First-principles data

Task: estimate the PBEsol result for rhombohedral ZrNb3N4 in R-3m, #166 (at 6 GPa).
Answer: calculated bandgap energy 0.0 eV

Q: What does LDA (VWN) give for trigonal Sc2Ge2Te5 in P-3m1, #164 (P-3m1 order with 29% unlike pairs)?
A: The calculated bandgap energy is 0.6 eV.

Q: What does GFN1-xTB (tight binding) give for WMoS4 in R3m (-1.2% biaxial strain in the (0001) plane) (remark: doubtful: it relaxed to a cell whose proportions differ from the given one's by over 8%)?
A: The calculated bandgap energy is 1.2 eV.
As measured, Mo0.5W0.5S2 (R3m) has an optical gap of 1.87 eV (nanostructure, 1 layer, 295 K, reflectance contrast).

Task: estimate the PBEsol result for monoclinic ordered Mg0.25Cd0.25Zn0.5Se in Cm, #8.
Answer: calculated bandgap energy 1.2 eV

Task: estimate the B3LYP result for Y2Si2O7 in C2/m (on the lattice of Sc2Si2O7).
Answer: calculated bandgap energy 7.4 eV

Q: What does LDA give for rhombohedral In2NAs in R3m, #160 (-1% uniaxial strain along [0001])?
A: The calculated bandgap energy is 0.0 eV.

Task: estimate the revPBE result for monoclinic ordered Ta0.5Nb0.5N in C2/m, #12 (+3% biaxial strain in the (001) plane).
Answer: calculated bandgap energy 0.0 eV

Q: What does revPBE give for Al2PSb in P-4m2?
A: The calculated bandgap energy is 0.7 eV.